| compound | space group | theory | calculated band-gap energy [eV] | measured |
|---|---|---|---|---|
| MnGa2Se4 | I-42m | HSE06 | 1.90 | MnGa2Se4 (defective chalcopyrite, I-4): band gap 2.67 eV (single crystal, 0 K, temperature-dependent optical absorption) |